DFT results

PET-OMAD-S+D3(BJ) (machine-learned potential) predicts that cubic antiperovskite Ca$_3$NSb (at 1.5 GPa) has a mean lattice thermal conductivity at 300 K of 7.642 W/(m K) and a mean lattice thermal conductivity at 300 K with a single isotope of each element of 7.805 W/(m K). PET-OMAD-S (machine-learned potential) predicts that MgCdSSe (space group P3m1, no. 156) (at 3 GPa) has a mean lattice thermal conductivity at 300 K of 4.918 W/(m K), a lattice thermal conductivity across the c axis at 300 K of 5.210 W/(m K), a lattice thermal conductivity along the c axis at 300 K of 4.334 W/(m K) and a mean lattice thermal conductivity at 300 K with a single isotope of each element of 5.011 W/(m K). PET-MAD-S 1.6 (machine-learned potential) predicts that wulfenite (PbMoO$_4$) (space group I4$_1$/a, no. 88) has a mean lattice thermal conductivity at 300 K of 1.224 W/(m K), a lattice thermal conductivity across the c axis at 300 K of 1.306 W/(m K), a lattice thermal conductivity along the c axis at 300 K of 1.060 W/(m K) and a mean lattice thermal conductivity at 300 K with a single isotope of each element of 1.228 W/(m K). In experiments on it, the thermal conductivity is 1.5 W/(m K) (same along a and c), the thermal conductivity is 1.5 W/(m K) (295 K, quoted from Pinnow et al.) and the thermal conductivity is 1.5 W/(m K) (along c). r2SCAN gives CuAu-ordered InGaP$_2$ (space group P$\bar{4}$m2, no. 115) (m/n superlattice, m = 1, n = 1) (remark: doubtful) a mean lattice thermal conductivity at 300 K of 60.48 W/(m K) and a mean lattice thermal conductivity at 300 K with a single isotope of each element of 62.67 W/(m K). PET-MAD-S 1.6+D3(BJ) (machine-learned potential) gives α-MgCl$_2$ (space group R$\bar{3}$m, no. 166) a mean lattice thermal conductivity at 300 K of 7.524 W/(m K), a lattice thermal conductivity across the c axis at 300 K of 10.61 W/(m K), a lattice thermal conductivity along the c axis at 300 K of 1.359 W/(m K) and a mean lattice thermal conductivity at 300 K with a single isotope of each element of 7.712 W/(m K). r2SCAN gives LaSi$_2$TaO$_8$ (space group I$\bar{4}$m2, no. 119) (remark: doubtful) a mean lattice thermal conductivity at 300 K of 3.871 W/(m K), a lattice thermal conductivity across the c axis at 300 K of 3.714 W/(m K), a lattice thermal conductivity along the c axis at 300 K of 4.185 W/(m K) and a mean lattice thermal conductivity at 300 K with a single isotope of each element of 3.875 W/(m K). PET-OMat-S (machine-learned potential) predicts that Si (space group C2/m, no. 12) (+1% [100] uniaxial strain) has a mean lattice thermal conductivity at 300 K of 57.55 W/(m K) and a mean lattice thermal conductivity at 300 K with a single isotope of each element of 59.64 W/(m K). In the lab, unstrained Si (diamond, Fd-3m) shows a thermal conductivity of 1.5 W/(cm K), or 150 W/(m K). PBEsol gives BeHg$_2$Te$_3$ (space group Cmc2$_1$, no. 36) (remark: doubtful) a mean lattice thermal conductivity at 300 K of 1.403 W/(m K) and a mean lattice thermal conductivity at 300 K with a single isotope of each element of 1.409 W/(m K). PBEsol predicts that cubic spinel CdIn$_2$O$_4$ has a mean lattice thermal conductivity at 300 K of 15.26 W/(m K) and a mean lattice thermal conductivity at 300 K with a single isotope of each element of 15.37 W/(m K). PET-OMat-S (machine-learned potential) predicts that MgMoN$_2$ (space group P6$_3$/mmc, no. 194) (-2% [0001] uniaxial strain) has a mean lattice thermal conductivity at 300 K of 57.61 W/(m K), a lattice thermal conductivity across the c axis at 300 K of 70.49 W/(m K), a lattice thermal conductivity along the c axis at 300 K of 31.87 W/(m K) and a mean lattice thermal conductivity at 300 K with a single isotope of each element of 71.17 W/(m K). r2SCAN predicts that Rb$_2$LiOCl (space group P4/mmm, no. 123) has a mean lattice thermal conductivity at 300 K of 4.105 W/(m K), a lattice thermal conductivity across the c axis at 300 K of 1.446 W/(m K), a lattice thermal conductivity along the c axis at 300 K of 9.423 W/(m K) and a mean lattice thermal conductivity at 300 K with a single isotope of each element of 4.272 W/(m K). PET-OMat-S (machine-learned potential) predicts that AlB$_2$N$_3$ (space group Cmc2$_1$, no. 36) (biaxial ε$_∥$ = +1%, (001) plane) has a mean lattice thermal conductivity at 300 K of 84.55 W/(m K) and a mean lattice thermal conductivity at 300 K with a single isotope of each element of 88.19 W/(m K). PET-OMAD-S (machine-learned potential) gives InGaB2N4 (space group I-42m) (at 4.5 GPa) a mean lattice thermal conductivity at 300 K of 41.28 W/(m K), a lattice thermal conductivity across the c axis at 300 K of 41.92 W/(m K), a lattice thermal conductivity along the c axis at 300 K of 39.99 W/(m K) and a mean lattice thermal conductivity at 300 K with a single isotope of each element of 42.14 W/(m K). r2SCAN gives MgHgO$_2$ (space group P6$_3$/mmc, no. 194) a mean lattice thermal conductivity at 300 K of 21.85 W/(m K), a lattice thermal conductivity across the c axis at 300 K of 19.10 W/(m K), a lattice thermal conductivity along the c axis at 300 K of 27.34 W/(m K) and a mean lattice thermal conductivity at 300 K with a single isotope of each element of 22.38 W/(m K). r2SCAN predicts that 3R delafossite YCuO$_2$ (+1.5% shear deformation between [11$\bar{2}$0] and [1$\bar{1}$00]) (remark: doubtful: differences from other cells or methods may come from unequal k-meshes, smearings or other settings) has a mean lattice thermal conductivity at 300 K of 21.56 W/(m K), a lattice thermal conductivity across the c axis at 300 K of 19.64 W/(m K), a lattice thermal conductivity along the c axis at 300 K of 25.41 W/(m K) and a mean lattice thermal conductivity at 300 K with a single isotope of each element of 21.95 W/(m K). PET-MAD-S 1.6 (machine-learned potential) gives CdHgS2 (space group P-4m2) (4 + 4 superlattice) a mean lattice thermal conductivity at 300 K of 1.006 W/(m K), a lattice thermal conductivity across the c axis at 300 K of 1.163 W/(m K), a lattice thermal conductivity along the c axis at 300 K of 0.692 W/(m K) and a mean lattice thermal conductivity at 300 K with a single isotope of each element of 1.019 W/(m K). PET-OMat-S (machine-learned potential) gives alpha-LaS$_2$ (space group P2$_1$/c, no. 14) a mean lattice thermal conductivity at 300 K of 2.538 W/(m K) and a mean lattice thermal conductivity at 300 K with a single isotope of each element of 2.545 W/(m K). PET-OMat-S (machine-learned potential) predicts that HgAs$_2$O$_6$ (space group P$\bar{3}$1m, no. 162) has a mean lattice thermal conductivity at 300 K of 6.420 W/(m K), a lattice thermal conductivity across the c axis at 300 K of 8.216 W/(m K), a lattice thermal conductivity along the c axis at 300 K of 2.830 W/(m K) and a mean lattice thermal conductivity at 300 K with a single isotope of each element of 6.444 W/(m K). r2SCAN predicts that MgZnSe$_2$ (space group P3m1, no. 156) (at 1.5 GPa) has a mean lattice thermal conductivity at 300 K of 14.04 W/(m K), a lattice thermal conductivity across the c axis at 300 K of 15.00 W/(m K), a lattice thermal conductivity along the c axis at 300 K of 12.11 W/(m K) and a mean lattice thermal conductivity at 300 K with a single isotope of each element of 15.00 W/(m K). PET-OMAD-S (machine-learned potential) gives Zn$_2$STe (space group R3m, no. 160) a mean lattice thermal conductivity at 300 K of 9.782 W/(m K), a lattice thermal conductivity across the c axis at 300 K of 10.18 W/(m K), a lattice thermal conductivity along the c axis at 300 K of 8.995 W/(m K) and a mean lattice thermal conductivity at 300 K with a single isotope of each element of 10.19 W/(m K). PET-OMAD-S (machine-learned potential) predicts that Hg3ZnS4 (space group P-43m) has a mean lattice thermal conductivity at 300 K of 0.976 W/(m K) and a mean lattice thermal conductivity at 300 K with a single isotope of each element of 0.982 W/(m K). PET-OMAD-S (machine-learned potential) gives ZnWO4 (space group P2/c) a mean lattice thermal conductivity at 300 K of 4.063 W/(m K) and a mean lattice thermal conductivity at 300 K with a single isotope of each element of 4.086 W/(m K). In experiments on it, the thermal conductivity is 4.54 W/(m K) (along c, 300 K, steady-state longitudinal heat flow). PET-OMat-S (machine-learned potential) gives GaAl$_6$BN$_8$ (space group P$\bar{4}$m2, no. 115) (biaxial ε$_∥$ = -1%, (001) plane) a mean lattice thermal conductivity at 300 K of 58.67 W/(m K), a lattice thermal conductivity across the c axis at 300 K of 57.85 W/(m K), a lattice thermal conductivity along the c axis at 300 K of 60.30 W/(m K) and a mean lattice thermal conductivity at 300 K with a single isotope of each element of 60.29 W/(m K). PBEsol gives CdZn$_3$S$_2$Te$_2$ (space group R3m, no. 160) (remark: doubtful) a mean lattice thermal conductivity at 300 K of 2.154 W/(m K) and a lattice thermal conductivity along the c axis at 300 K of 1.181 W/(m K). PET-OMat-S (machine-learned potential) predicts that AgTaO$_3$ (space group R$\bar{3}$c, no. 167) has a mean lattice thermal conductivity at 300 K of 4.220 W/(m K), a lattice thermal conductivity across the c axis at 300 K of 4.154 W/(m K), a lattice thermal conductivity along the c axis at 300 K of 4.354 W/(m K) and a mean lattice thermal conductivity at 300 K with a single isotope of each element of 4.224 W/(m K). PET-OMAD-S (machine-learned potential) predicts that Ga$_2$AlN$_3$ (space group I$\bar{4}$m2, no. 119) (at 2.5 GPa) has a mean lattice thermal conductivity at 300 K of 112.4 W/(m K), a lattice thermal conductivity across the c axis at 300 K of 124.5 W/(m K) and a mean lattice thermal conductivity at 300 K with a single isotope of each element of 122.7 W/(m K). PET-MAD-S 1.6 (machine-learned potential) predicts that B$_2$AsSb (space group R3m, no. 160) (+1.5% [1$\bar{1}$00] uniaxial strain) has a mean lattice thermal conductivity at 300 K of 247.2 W/(m K), a lattice thermal conductivity across the c axis at 300 K of 291.7 W/(m K), a lattice thermal conductivity along the c axis at 300 K of 158.2 W/(m K) and a mean lattice thermal conductivity at 300 K with a single isotope of each element of 304.8 W/(m K). PET-MAD-S 1.6 (machine-learned potential) gives MgZn$_3$S$_4$ (space group P$\bar{4}$m2, no. 115) a mean lattice thermal conductivity at 300 K of 19.19 W/(m K), a lattice thermal conductivity across the c axis at 300 K of 20.74 W/(m K), a lattice thermal conductivity along the c axis at 300 K of 16.10 W/(m K) and a mean lattice thermal conductivity at 300 K with a single isotope of each element of 20.18 W/(m K). PBEsol predicts that HfSnO$_4$ (space group P$\bar{4}$2$_1$m, no. 113) (remark: doubtful: two programs disagree under PBEsol) has a mean lattice thermal conductivity at 300 K of 18.39 W/(m K), a lattice thermal conductivity along the c axis at 300 K of 22.10 W/(m K) and a mean lattice thermal conductivity at 300 K with a single isotope of each element of 18.63 W/(m K). PET-OMAD-S (machine-learned potential) gives LiO (space group P-62m) (+3% uniaxial strain along [1-100]) a mean lattice thermal conductivity at 300 K of 5.135 W/(m K), a lattice thermal conductivity across the c axis at 300 K of 4.088 W/(m K), a lattice thermal conductivity along the c axis at 300 K of 7.230 W/(m K) and a mean lattice thermal conductivity at 300 K with a single isotope of each element of 5.150 W/(m K). r2SCAN gives Mg$_8$Te$_7$O (space group P3m1, no. 156) a mean lattice thermal conductivity at 300 K of 3.881 W/(m K), a lattice thermal conductivity across the c axis at 300 K of 3.811 W/(m K), a lattice thermal conductivity along the c axis at 300 K of 4.021 W/(m K) and a mean lattice thermal conductivity at 300 K with a single isotope of each element of 3.976 W/(m K). PBEsol gives stannite BeCu2SnSe4 (space group I-42m) (remark: doubtful) a mean lattice thermal conductivity at 300 K of 7.644 W/(m K), a lattice thermal conductivity across the c axis at 300 K of 8.110 W/(m K) and a mean lattice thermal conductivity at 300 K with a single isotope of each element of 7.826 W/(m K).